{"formula": "TiAs2O6F2", "sg": "P-3", "xc": "evGW0@PBEsol", "computed Eg [eV]": 6.68}
{"formula": "rock-salt gallium mononitride", "sg": "Fm-3m", "xc": "r²SCAN", "G_VRH [GPa]": 164.5, "Hill Young's modulus EH [GPa]": 403.3, "total energy per atom referenced to the wurtzite (B4) structure [meV per atom]": 467.1, "Poisson's ratio (Hill)": 0.226, "vL (polycrystal) [km s⁻¹]": 7.935, "lab value": "GaN (P63mc): shear modulus = 118 GPa, Young's modulus = 323 GPa (single crystal, 298 K), Poisson's ratio = 0.18 (single crystal, 298 K), longitudinal speed of sound = 7.799 km/s (single crystal, average of measured single-crystal elastic constants)"}
{"formula": "HfTi2C3", "sg": "Immm", "xc": "HISS", "remark": "without LO-TO splitting", "highest-frequency Γ mode without LO–TO splitting [1/cm]": 719}
{"formula": "Ni2Mo", "sg": "Fd-3m", "case": "at the lattice parameters of NbNi2", "xc": "HSE", "magnetic moment per atom [μB per atom]": 0.84}
{"formula": "VWSi2", "sg": "P4mm", "xc": "HSE", "ΔHf [eV per atom]": -0.38}
{"formula": "AgRh2Ru3", "sg": "P3m1", "xc": "GGA-PBEsol", "in-plane ρ0 × λ (⊥ c) [10⁻¹⁶ Ω m²]": 4.321, "c-axis resistivity–mean free path product [10⁻¹⁶ Ω m²]": 12.20, "Poisson's ratio (Hill)": 0.284, "vL (polycrystal) [km s⁻¹]": 6.030, "S-wave velocity of the polycrystalline material [km s⁻¹]": 3.313, "ΘD (elastic) [K]": 457.3}
{"formula": "Ti7Ir", "sg": "Pm-3", "xc": "PET-MAD-S 1.6 (machine-learned potential)", "lowest zone-centre optic mode frequency (negative when imaginary) [1/cm]": 104.7}
{"formula": "Ni2PtRu3", "sg": "P3m1", "xc": "vdW-DF", "magnetic moment per atom [μB per atom]": 0.20}